1. SnCoLa2 (R3m): PET-OMat-S (machine-learned potential) average volume per atom 26 A^3/atom
2. Co3Ir3Ni2Si4 (I-42m): PET-OMat-S (machine-learned potential) transverse sound velocity vt of the polycrystalline aggregate 2.375 km s⁻¹, Debye temperature derived from elastic moduli 334.5 K
3. AlB2-type HfB2: TM mean density of states in a window of roughly ±0.2 eV centred on EF 0.093 states/eV per atom
4. Cu3KSe2 (P-3m1): LDA (remark: doubtful: it relaxed to a cell whose proportions differ from the given one's by over 8%; without LO-TO splitting) highest optical phonon frequency at Γ 370 cm-1
5. RbSrH2F (P4/mmm): HSE density ρ 2.940 g cm⁻³, mean NN distance 2.583 Å, a 4.817 Å, lattice constant c 4.724 Å, ⟨d⟩ from the Sr site to its 6 NNs 2.393 Å
6. RbMgScCl6 (P312): GGA-PBEsol calculated band-gap energy 4.1 eV
7. BeZn3S2Se2 (Cmm2): B3PW91 calculated band-gap energy 3.6 eV
8. MgCd3Te4 (I-42m): LAK average volume per atom 37 A^3/atom
9. Cu2LuLaO2Te2 (P4mm): MACE-MPA-0 (machine-learned potential) bulk modulus B0 70 GPa
10. Zn2AgMg (Cmmm): GGA-PBEsol lowest q = 0 optical phonon frequency ν_opt (minus sign if imaginary) 36.61 cm-1
11. AgYSeTe (R-3m): PET-OMat-S (machine-learned potential) (remark: without LO-TO splitting) highest optical phonon frequency at Γ 189 cm-1
12. Cd2MgSe2Te (Cmc21): PBEsol0 calculated direct band gap 2.006 eV
13. In4PtPd7 (P-1): GGA-PBEsol mean density of states in a window of roughly ±0.4 eV centred on EF 0.343 states/eV per atom, VRH shear modulus G 54.51 GPa, modulus of elasticity (Hill average) 147.0 GPa, Γ-point frequency of the computational cell's topmost phonon branch 200.1 cm-1, energy of mixing ΔE_mix (reference states: Pd2In and Pt2In, both in space group C2/m) 0.214 meV/atom, Poisson's ratio from the Hill-averaged bulk and shear moduli 0.348
14. Cs2Na2ZrS3Se (P1): AM05 average volume per atom 39 A^3/atom
15. Pt2BrCl5I2 (Cm): HISS+SOC (remark: doubtful: it includes the strain energy of another functional's geometry) energy of mixing ΔE_mix (reference states: PtCl3I and PtBr3I, both in space group C2/m) -12.38 meV/atom
16. RhRuBaP2 (I-4m2): GGA-PBEsol room-temperature resistivity 33 uOhm cm
17. NbZrSe4 (I-4m2): GGA-PBEsol bulk modulus B0 62 GPa
18. InLaO3 (P63/mmc): r2SCAN+D3(BJ) (remark: without LO-TO splitting) highest optical phonon frequency at Γ 642 cm-1
19. trigonal Se (P3121): r2SCAN+D3(BJ) lattice constant c 5.021 Å, density ρ 4.856 g cm⁻³, mean NN distance 2.384 Å, d_min(Se–first shell) 2.384 Å, distance from Se to its farthest first-shell neighbor 2.384 Å [lab value: a = 4.366, c = 4.954 Å (γ, A8, 298 K), density = 4810 kg/m³ (grey)]
20. MgSr2S3 (P-3m1): PET-MAD-S 1.6 (machine-learned potential) lowest q = 0 optical phonon frequency ν_opt (minus sign if imaginary) 91.85 cm-1
21. InAlMn2 (P4/mmm): optB88-vdW mean density of states in a window of roughly ±0.4 eV centred on EF 0.692 states/eV per atom, spin polarisation near the Fermi level -35.98 %, maximum atom-resolved spin moment 2.749 Bohr magnetons
22. Al2CaS4 (I422): LDA (remark: doubtful) directionally averaged hole effective mass (harmonic mean) 1.037 m_e
23. InNaSeTe (I212121): MN12-SX calculated band-gap energy 2.0 eV
24. InScNa2Br6 (R3): optPBE-vdW (remark: doubtful) directionally averaged hole effective mass (harmonic mean) 4.635 m_e
25. TlNa2SbSe4 (I-42m): HSE ΔHf -0.7 eV/atom
26. SiGe3 (R-3m): GGA-PBEsol ΔHf 0.0 eV/atom
27. Zr3Cd2O8 (C2/m): HSE calculated direct band gap 4.957 eV
28. PbSn5SiO8 (Imm2): HSE (remark: doubtful: it includes the strain energy of another functional's geometry) energy of mixing ΔE_mix (reference states: Sn6SiO8 and Pb6SiO8, both in space group F-43m) -9.183 meV/atom
29. CrMoTi2 (Fm-3m): MVS (remark: not the ground state) mean density of states in a window of roughly ±0.2 eV centred on EF 0.940 states/eV per atom, Fermi velocity averaged over the Fermi surface 3.024 10⁵ m/s, spin polarisation near the Fermi level -20.03 %, maximum atom-resolved spin moment 3.286 Bohr magnetons
30. CaO, at 12 GPa: r²SCAN (remark: without LO-TO splitting) highest optical phonon frequency at Γ 345 cm-1 [lab value: CaO (Fm-3m) at ambient pressure: highest zone-centre phonon = 311 cm⁻¹]
31. Ga2InN3 (Imm2): HSE calculated band-gap energy 1.9 eV
32. TiMoN (P4/nmm), on the lattice of HfMoN: HSE lowest q = 0 optical phonon frequency ν_opt (minus sign if imaginary) 136.2 cm-1